DFT results

At the DFT-r2SCAN level, MgCuSn (space group P42/mmc) shows a formation energy of -0.06 eV/atom.
At the DFT-r2SCAN level, CsPd₂Sb₂ (space group #12) shows a phonon-limited resistivity at 300 K along the best direction in r2SCAN of 35.02 μΩ cm, a ratio of the highest to the lowest resistivity by direction in r2SCAN of 22.57, a phonon-limited resistivity at 77 K by Ziman's formula in r2SCAN of 12.29 μΩ cm, a rise of the phonon-limited resistivity with temperature at 300 K in r2SCAN of 0.342 % per K, a Drude lifetime of the electrons at 300 K in r2SCAN of 9.0 fs and a plasma energy in r2SCAN of 3.11 eV.
According to DFT-r2SCAN, boron oxyfluoride (space group #29) has a density of 2.65 g/cm³, an energy above competing phases of -16 meV/atom and a cohesive energy of 6.06 eV/atom.
At the optB86b-vdW level, PSBr (space group #40) shows a volume of 28.2 Å³/atom.
According to DFT-r2SCAN, Y2C electride (space group R-3m) has a volume of 23.2 Å³/atom. In experiments on Y2C (R-3m), the volume is 22.71 Å³/atom (diffraction).
At the DFT-r2SCAN level, Cs₂RbLuF₆ (space group #225) shows an electronic permittivity of 2.14, a lowest optical vibration at Γ of -66 cm⁻¹ and a highest vibration at Γ, with the longitudinal shift of 504 cm⁻¹.
At the r²SCAN, of the electrons alone level, PbI2 (space group I41/amd) shows a birefringence of 0.412 and a refractive index of 2.609. When PbI2 (P-3m1) is measured, the refractive index is 2.7.
According to PET-MAD, in a cluster expansion on structures that the potential relaxed and DFT didn't, Pd5AgP (space group P4/mmm) (pair: Ag Pd) (remark: or higher) has a temperature of full disorder by a learned potential's cluster expansion of 4000 K.